MnFe2Ni3 in P4/mmm (+0.5% biaxial strain in the (001) plane) was studied in MACE-MPA-0 (machine-learned potential), where its cell volume per atom equals 11.6 A^3/atom.

Mo₃WS₈ in No. 8 (+2% uniaxial strain along [010]) was studied in GFN1-xTB (tight binding) (remark: doubtful: it relaxed to a cell whose proportions differ from the given one's by over 8%), where its cell volume per atom equals 17.6 A^3/atom.

zinc-blende ZnS in F-43m was studied in PBEsol+D3(BJ), where its cell volume per atom equals 18.6 A^3/atom. When ZnS (F-43m) is measured, the volume is 19.84 Å³/atom (diffraction).

MoW in No. 40 (+1.6% biaxial strain in the (010) plane) was studied in EAM (force field), where its cell volume per atom equals 16.8 A^3/atom.

B1 GaN was studied in r2SCAN, where its cell volume per atom equals 9.4 A^3/atom. As measured, GaN (P63mc) has a volume of 11.52 Å³/atom (diffraction).

Within PBEsol, Al₄TeSeP₂ in No. 42 (at 1.5 GPa) is found to have a cell volume per atom of 20.0 A^3/atom.

WC-type TaC in No. 187 was studied in SevenNet-0 (machine-learned potential), where its cell volume per atom equals 11.6 A^3/atom. Experimentally, TaC (Fm-3m) has a volume of 11.04 Å³/atom (diffraction).

TlScS₂ in No. 194 (-2% biaxial strain in the (10-10) plane) was studied in LDA, where its cell volume per atom equals 21.0 A^3/atom.

CoAgK₂F₆ in No. 225 was studied in SevenNet-0 (machine-learned potential), where its cell volume per atom equals 15.2 A^3/atom.

SnGeO₂ in No. 26 was studied in rev-vdW-DF2, where its cell volume per atom equals 17.4 A^3/atom.

LuF₃ in No. 165 (+2.4% uniaxial strain along [0001]) was studied in MACE-MPA-0 (machine-learned potential), where its cell volume per atom equals 11.1 A^3/atom.

Ti₄SiAl₃ in No. 65 was studied in PBEsol, where its cell volume per atom equals 15.2 A^3/atom.

Within PBE, CaSi in No. 225 is found to have a cell volume per atom of 27.8 A^3/atom. In experiments on CaSi (Cmcm), the volume is 24.22 Å³/atom (diffraction).

Within PBE, InBN₂ in No. 156 is found to have a cell volume per atom of 10.7 A^3/atom.

Ti6AlSiC4 in P-6m2 (-1% uniaxial strain along [1-100]) was studied in PBE, where its cell volume per atom equals 12.3 A^3/atom.

Within PBE, BaSrZr2O6 in Imm2 (-1.2% uniaxial strain along [001]) is found to have a cell volume per atom of 14.6 A^3/atom.